{"compound": "B2 O9 S2", "space_group": "#5", "method": "r2SCAN+rVV10", "calculated band gap [eV]": 7.7}
{"compound": "Br3 Mn1", "space_group": "#146", "method": "r2SCAN+U+rVV10", "density [g/cm³]": 4.46, "energy above competing phases [meV/atom]": 81}
{"compound": "Cs2 F6 K1 Sb1", "space_group": "#146", "method": "DFT-r2SCAN", "formation energy [eV/atom]": -2.8}
{"compound": "LuAlF6", "space_group": "Pn-3", "method": "DFT-r2SCAN", "electronic permittivity": 1.95, "lowest optical vibration at Γ [cm⁻¹]": 53, "highest vibration at Γ, with the longitudinal shift [cm⁻¹]": 712}
{"compound": "Cu1 O1 Rb1", "space_group": "#62", "method": "DFT-HSE06", "calculated least direct gap [eV]": 2.42}
{"compound": "GaTeBr", "space_group": "P3m1", "method": "DFT-HSE06", "calculated band gap [eV]": 2.5}
{"compound": "O6 S1 U1", "space_group": "#84", "system": "compare: structure", "method": "RPBE against the same structure", "energy in RPBE above the lower structure in its try's report [meV per atom]": 4}
{"compound": "Br5 In1 Sn2", "space_group": "#140", "method": "r2SCAN+rVV10", "mean electron effective mass [m_e]": 0.46}
{"compound": "H1 Hg1 O4 S1", "space_group": "#2", "method": "the Bethe-Salpeter equation (on r2SCAN's bands)", "binding energy of the lowest singlet exciton by the Bethe-Salpeter equation [eV]": 1.084, "height of the first bright exciton above the lowest singlet [meV]": 0.000, "separation of the lowest singlet from the first that isn't dark [meV]": 0.000, "total oscillator strength of the first bright exciton [per nm³]": 3.78, "best-polarised oscillator strength of the first bright exciton [per nm³]": 11.3, "height of the lowest singlet exciton above the lowest triplet [meV]": 974.1}
{"compound": "B3 N6 Na1 Sr4", "space_group": "#229", "method": "DFT-r2SCAN", "remark": "without LO-TO splitting", "highest zone-center phonon frequency [cm-1]": 1714}
{"compound": "Hf1 S3", "space_group": "#11", "method": "r2SCAN+rVV10", "hole mass in the heaviest direction [mₑ]": 4.95, "holes' distance to the next band at their edge [eV]": 0.22, "electrons' least distance to the next band, among the states near their edge [eV]": 0.64, "holes' least distance to the next band, among the states near their edge [eV]": 0.01, "mean electron mass within the layers [mₑ]": 0.45}
{"compound": "Nb2Be2Ge", "space_group": "P4/mbm", "method": "a learned potential, which relaxed it where DFT didn't", "volume, as a learned potential alone relaxes it [Å³ per atom]": 12.99, "formation energy, as a learned potential alone relaxes it [eV per atom]": -0.269, "energy above rivals, as a learned potential alone relaxes it [meV per atom]": 157}
{"compound": "Ba2 Nb3 O10 Rb1", "space_group": "#123", "method": "DFT-r2SCAN", "formation energy [eV/atom]": -3.0}
{"compound": "H1 Tc1", "space_group": "#166", "method": "DFT-r2SCAN", "volume [Å³/atom]": 8}
{"compound": "Ag5 In1 Sr1", "space_group": "#119", "method": "DFT-r2SCAN", "volume [Å³/atom]": 21}
{"compound": "Cl6 Hg2 Sn1", "space_group": "#160", "method": "DFT-r2SCAN", "volume [Å³/atom]": 31}
{"compound": "Ge1 Li3", "space_group": "#166", "method": "DFT-r2SCAN", "net magnetic moment [μB/atom]": 0.0}
{"compound": "C4 Cu1 N3", "space_group": "#9", "method": "DFT-r2SCAN", "calculated least direct gap [eV]": 3.25}
{"compound": "spinel Y2CdSe4", "space_group": "#227", "method": "DFT-HSE06", "calculated least direct gap [eV]": 1.48}
{"compound": "As1 Nb4 P1 Te4", "space_group": "#164", "method": "r2SCAN+rVV10", "spin polarisation of the current, negative for the minority spin [%]": 0.0, "root-mean-square Fermi velocity [10⁵ m/s]": 4.39, "lowest plasma frequency of any direction [eV]": 0.61, "resistivity times mean free path [10⁻¹⁶ Ω m²]": 23.2, "resistivity times mean free path, along the best axis [10⁻¹⁶ Ω m²]": 15.8, "resistivity times mean free path, along the worst axis [10⁻¹⁶ Ω m²]": 433.7}
{"compound": "Al1 B1 Na2 S4", "space_group": "#13", "method": "r2SCAN, of the electrons alone, at long wavelengths", "birefringence": 0.083, "refractive index": 2.036}
{"compound": "C1 O1 Th3", "space_group": "#156", "method": "DFT-r2SCAN", "density [g/cm³]": 11.13, "energy above competing phases [meV/atom]": 157, "cohesive energy [eV/atom]": 6.94, "states at Fermi level [per eV per atom]": 0.70}
{"compound": "Ca3 O9 Ti1 Zr2", "space_group": "#62", "method": "DFT-HSE06", "calculated least direct gap [eV]": 3.92}
{"compound": "Be1 C1 N2", "space_group": "#7", "method": "r2SCAN+rVV10", "density [g/cm³]": 2.31, "energy above competing phases [meV/atom]": -87, "cohesive energy [eV/atom]": 5.92}
{"compound": "chalcopyrite AgInS2", "space_group": "#122", "method": "DFT-r2SCAN", "volume [Å³/atom]": 25, "experiment": "volume = 24.16 Å³/atom (diffraction)"}
{"compound": "Al11 Mo1", "space_group": "#162", "method": "PBEsol, at 300 K with vibrations", "volume at 300 K with vibrations by PBEsol [Å³ per atom]": 16.04}
{"compound": "Mg1 Rh4 Y1", "space_group": "#216", "method": "linear response in r2SCAN", "electron-phonon coupling λ": 0.54}
{"compound": "CuTlInGa3", "space_group": "P4/nmm", "method": "isotropic Eliashberg theory in PBEsol", "superconducting temperature by isotropic Eliashberg theory [K]": 2.2}
{"compound": "Ba1 Br6 Pd1", "space_group": "#148", "method": "rev-vdW-DF2", "net magnetic moment [μB/atom]": 0.0}
{"compound": "Ba2BiNbO6", "space_group": "R-3", "method": "r2SCAN+rVV10", "net magnetic moment [μB/atom]": 0.0}
{"compound": "Cs2 Hf1 S2 Se1", "space_group": "#63", "method": "r2SCAN+rVV10", "energy above competing phases [meV/atom]": -25}
{"compound": "Rb2AuTl", "space_group": "Fm-3m", "method": "DFT-PBEsol", "formation energy [eV/atom]": 0.1}